With DFT (LDA), we obtain for MnFeCo$_{3}$Ni$_{3}$ (space group P$\bar{4}$m2, #115) ((001) in-plane biaxial strain of +2%) a density of states within about 0.2 eV of the Fermi energy of 1.234 states/eV per atom, a DOS spin polarization near E$_{F}$ of -4.92 % and a largest single-site spin moment (m$_{max}$) of 2.639 μB. Calculations on MoAg (space group Cmmm) (+2.4% biaxial strain in the (010) plane, other dimensions held) with DFT (PBE) yield a density of states within about 0.2 eV of the Fermi energy of 0.734 states/eV per atom and a mean carrier speed at the Fermi energy of 5.320 10⁵ m/s. Calculations on WOTe (space group P$\bar{6}$m2, #187) with rev-vdW-DF2 yield a density of states within about 0.2 eV of the Fermi energy of 0.271 states/eV per atom. With DFT (LDA), we obtain for InCuSn (space group I4/mmm, #139) a density of states within about 0.2 eV of the Fermi energy of 0.358 states/eV per atom. With DFT (PBEsol), we obtain for IrSi2 (space group Fm-3m) (-2.4% uniaxial strain along [001]) a density of states within about 0.2 eV of the Fermi energy of 0.338 states/eV per atom, a mean carrier speed at the Fermi energy of 8.124 10⁵ m/s, a strain energy E$_{s}$ of 0.567 meV atom⁻¹ and a uniaxial stress (tension positive) of -0.858 GPa. With TPSS, we obtain for Hf3Nb3C4 (space group P3m1) (at 5 GPa) a density of states within about 0.2 eV of the Fermi energy of 0.488 states/eV per atom. Calculations on Cu$_{2}$Mn$_{2}$AsSb (space group P4mm, #99) with DFT (r2SCAN) yield a density of states within about 0.2 eV of the Fermi energy of 0.287 states/eV per atom, a DOS spin polarization near E$_{F}$ of -0.67 % and a largest single-site spin moment (m$_{max}$) of 3.811 μB. With rSCAN, we obtain for δ-AuSn (space group P6$_{3}$/mmc, #194) a density of states within about 0.2 eV of the Fermi energy of 0.299 states/eV per atom and a mean carrier speed at the Fermi energy of 12.03 10⁵ m/s. With rev-vdW-DF2, we obtain for SiC (space group R-3m) a density of states within about 0.2 eV of the Fermi energy of 0.272 states/eV per atom. With DFT (PBEsol), we obtain for NdMn2Si2 (space group I4/mmm) (+1.5% uniaxial strain along [110]) a density of states within about 0.2 eV of the Fermi energy of 1.565 states/eV per atom, a DOS spin polarization near E$_{F}$ of 53.27 %, a largest single-site spin moment (m$_{max}$) of 2.865 μB, a strain energy E$_{s}$ of 2.005 meV atom⁻¹ and a uniaxial stress (tension positive) of 2.942 GPa. Experiment gives unstrained NdMn2Si2 (I4/mmm) an ordered moment of 2.83 μB (for Nd, 1.6 K, neutron diffraction). Calculations on Ni$_{6}$GeSi (space group P4/mmm, #123) (+2% strain along [001], no Poisson relaxation) with DFT (PBE) (remark: doubtful) yield a density of states within about 0.2 eV of the Fermi energy of 0.499 states/eV per atom. With DFT (PBEsol), we obtain for Ba2BiNbO6 (space group P4/mmm) (at 5 GPa) a density of states within about 0.2 eV of the Fermi energy of 0.138 states/eV per atom. Calculations on NaCl-type HfC ((110) in-plane biaxial strain of -1.5%) with AM05 yield a density of states within about 0.2 eV of the Fermi energy of 0.146 states/eV per atom. With DFT (PBEsol), we obtain for PdCuIn (space group P3m1, #156) a density of states within about 0.2 eV of the Fermi energy of 0.354 states/eV per atom and a mean carrier speed at the Fermi energy of 8.403 10⁵ m/s. Calculations on RuVO$_{4}$ (space group Cmmm, #65) (+3% (001) biaxial strain, out-of-plane dimension fixed) with BLYP yield a density of states within about 0.2 eV of the Fermi energy of 0.581 states/eV per atom. Calculations on GeNiSi (space group F$\bar{4}$3m, #216) with DFT (PBEsol) yield a density of states within about 0.2 eV of the Fermi energy of 0.331 states/eV per atom and a mean carrier speed at the Fermi energy of 7.556 10⁵ m/s.